First-principles data

| Compound | Symmetry | Case | Functional | Remark | Result | observed |
|---|---|---|---|---|---|---|
| GaAlPSb | Pmm2 | - | DFT-PBE | - | polycrystalline shear modulus in the Voigt-Reuss-Hill approximation 37.00 GPa; VRH-averaged elastic modulus E 91.83 GPa | - |
| Na2CO3 | C2/m | (001)-plane biaxial strain: +1.5% | DFT-r2SCAN | - | strain-induced change in total energy 1.954 meV/atom; average in-plane stress (σxx + σyy)/2 (tensile > 0) 1.812 GPa | - |
| SbNbSe4 | - | nanosheet, in-plane εxx = εyy = +3% | RPBE | - | vacuum work function 5.35 eV | - |
| Cs2NaInF6 | Fm-3m | - | DFT-r2SCAN | - | calculated direct band gap 6.140 eV | - |
| CaNiV3O10 | P-1 | - | PBE+U | - | highest spin moment of any atom 1.800 μ_B | - |
| SnGe3Se4 | - | nanosheet | DFT-PBE | doubtful | electron affinity 3.34 eV | - |
| MgHgCu | Imma | - | DFT (LDA) | - | mean atomic volume 17.1 Å³/atom | - |
| NbN | Fm-3m | on the lattice of HfN | DFT-PBEsol | doubtful | bulk modulus K 220 GPa | NbN (Fm-3m): bulk modulus 319 GPa (on a polycrystal) |